Tl2HgGeS4 in I-42m / r²SCAN, averaged at 300 K / avg. m_h*: 0.96 m0
Mg2IrH6 in Fm-3m / r2SCAN meta-GGA / theoretical VBM–CBM gap: 0.00 eV
Na2CdSnTe4 in I-42m / HSE06 hybrid DFT / theoretical VBM–CBM gap: 1.01 eV
layered perovskite K2MgF4 / HSE06, on the structure from r²SCAN / optical dielectric constant ε_∞ calculated with HSE06: 1.92
K3TaSe4 in I-43m / r²SCAN+rVV10 / theoretical E_P at the smallest direct gap: 1.51 eV
RbZnAs in P63/mmc / r²SCAN+rVV10 / theoretical E_P at the smallest direct gap: 7.40 eV / theoretical absorption onset offset E_onset − E_g: 0.05 eV
titanium dioxide in P2/m / r2SCAN meta-GGA / theoretical VBM–CBM gap: 2.28 eV [expt.: TiO2 (phase not stated): band gap = 3.2 eV]
alpha-bismuth tantalate / HSE06 hybrid DFT / theoretical VBM–CBM gap: 4.53 eV [expt.: BiTaO4 (P-1): band gap = 3.06 eV (powder, UV-vis diffuse reflectance)]
SrSn3Se4 in R3m / r²SCAN+rVV10 / largest principal effective mass of holes: 0.11 m0 / energy separation to the next band at the valence band maximum: 0.00 eV / closest approach in energy of the next band to the lowest conduction band in the vicinity of the CBM: 0.00 eV / closest approach in energy of the top valence band to the next lower band around the VBM: 0.00 eV / m*_max (electrons and holes, all directions): 0.37 m0
ZrSnO4 in Pnc2 / r2SCAN meta-GGA / hydrostatic piezoelectric charge coefficient: 2.4 pC/N / lowest principal piezoelectric d coefficient (E ∥ polar axis): -2.3 pC/N / maximum shear piezoelectric coefficient: 25.9 pC/N / largest squared coupling factor of the thickness-shear mode: 13.4 %
ordered Mg0.5Hg0.5Se in P-4m2 / DD-RSH-CAM with spin-orbit coupling / theoretical difference between the lowest direct and fundamental band gaps (E_dir − E_g) in DD-RSH-CAM: 0.00 eV
K2TlSb in Fm-3m / HSE06 hybrid DFT / theoretical E_g^dir: 1.16 eV / crystal density: 4.69 g/cc
BaPbBr2Cl2 in Pc / r2SCAN meta-GGA / theoretical VBM–CBM gap: 4.02 eV
MgMnBr6 in R3 / r²SCAN+rVV10 / net spin moment: 0.38 μB per atom
LiTcNiSi in F-43m / r2SCAN meta-GGA (remark: the magnetic order is undecided) / largest site-resolved magnetic moment: 0.24 μB / μ_0M: 0.09 T / magnitude of the spin polarization at the Fermi level: 2 % / energy gain of the FM state over the most stable alternative spin configuration: 3.9 meV per magnetic atom
Sc2Mo3Si4 in Pnma / r2SCAN meta-GGA / E_form: -0.74 eV/atom
ThCo2B2 in I4/mmm / r2SCAN meta-GGA / r2SCAN electron-phonon resistivity at room temperature in the lowest-resistivity direction: 7.27 μΩ·cm / resistivity anisotropy ρ_max/ρ_min (r2SCAN): 3.01 / electrical resistivity due to phonon scattering at 77 K, calculated with Ziman's formula and the r2SCAN functional: 1.89 μΩ·cm / r2SCAN relative temperature coefficient of the electron-phonon resistivity, d(ln ρ)/dT, at room temperature: 0.40 % per K / Drude relaxation time at room temperature: 20.0 fs / plasma energy ħω_p (r2SCAN): 4.32 eV
SrGaZrN3 in R3m / r²SCAN+rVV10 / E_form: -1.24 eV/atom
Y2PtCu in Fm-3m / r²SCAN, for the best-conducting or the mean polarisation / lowest plasmon resonance energy (max-conductivity or avg. polarization): 10.77 eV
CdInCl3 in Pnma / r²SCAN+rVV10 / theoretical E_P at the smallest direct gap: 2.41 eV
NaHf3P4 in R-3m / r2SCAN meta-GGA / E_form: -1.19 eV/atom
LiCrS2 in I4_1/amd / r²SCAN+rVV10 / theoretical VBM–CBM gap: 0.83 eV
WNiP2(10-13) surface in P6_3/mmc, without spin polarization / r2SCAN meta-GGA / vacuum work function: 4.90 eV
ZnAl in R-3m / r2SCAN meta-GGA / net spin moment: 0.00 μB per atom